First-principles data

Task: estimate the HSE06 result for Ca$_3$Mg$_4$ (0001) (No. 176) (8.2 Å slab).
Answer: calculated band gap 0.00 eV

Task: estimate the HISS result for Y$_3$Ag$_8$ (110) (No. 12) (7.6 Å slab).
Answer: calculated band gap 0.00 eV

Q: What does HSE12 give for NaLi$_2$LaP$_2$ (11-20) (No. 164) (4.3 Å slab)?
A: The calculated band gap is 2.07 eV.

Q: What does HSE06 give for Pt$_3$NiAl$_5$ (11-20) (No. 156) (4.1 Å slab)?
A: The calculated band gap is 0.00 eV.

Q: What does HSE06 give for ordered Bi$_2$S$_{2.5}$Se$_{0.5}$ (010) (No. 12) (6.1 Å slab)?
A: The calculated band gap is 1.29 eV.

Task: estimate the r2SCAN result for luberoite (Pt$_5$Se$_4$).
Answer: calculated band gap 0.00 eV

Q: What does PBEsol give for Zr$_5$Pt$_3$ (No. 115)?
A: The calculated band gap is 0.00 eV.
In the lab, Zr5Pt3 (P63/mcm) shows a band gap of 0 eV (a metal, no gap).

Task: estimate the HSE12s result for the (100) surface of Ta3NbV (C2/m) (19.8 Å film).
Answer: calculated band gap 0.00 eV